Calculated properties

compound	symmetry	functional	result	measured
GdZnSn₂	#129	r2SCAN	calculated electronic band gap 0.0 eV	-
YMnAl	#38	r2SCAN	maximum on-site magnetic moment 3.94 Bohr magnetons; magnetisation μ0M 0.18 T; absolute value of the spin polarization at EF 69 %; E(lowest non-FM order) − E(FM) -188 meV per magnetic atom	-
YAl(BO₃)₂	#148	PBE	magnetization M 0.0 μB/atom	-
Cr3NiSb4	Fmm2	r2SCAN	density 7.29 g/cm^3; decomposition energy ΔEd (compound minus competing phases) 42 meV/atom; cohesive energy (E_coh) 3.29 eV atom⁻¹; DOS at EF 0.28 per eV per atom	-
Lu2S3	Fddd	PBE	E_form -2.0 eV atom⁻¹	-
Au₂Sc₃F₁₅	#2	r2SCAN+rVV10	cell volume per atom 15 Å³/atom	-
Cs₂S₃	#36	PBE	cell volume per atom 37 Å³/atom	volume 34.21 Å³/atom (diffraction)
RbMgP	#129	PBE	density 2.84 g/cm^3; decomposition energy ΔEd (compound minus competing phases) -125 meV/atom; cohesive energy (E_coh) 2.55 eV atom⁻¹	-